First-principles data

formula	space group	method	remark	highest zone-center phonon [cm-1]	measured
Nb3Br8	R-3m	RPBE	it relaxed far from the starting structure; without LO-TO splitting	287	highest zone-centre phonon 310 cm⁻¹ (300 K, polarized Raman scattering)
URu2Si2	I4/mmm	vdW-DF2	without LO-TO splitting	364	highest zone-centre phonon 434 cm⁻¹ (body-centred tetragonal, single crystal, 300 K, Raman scattering)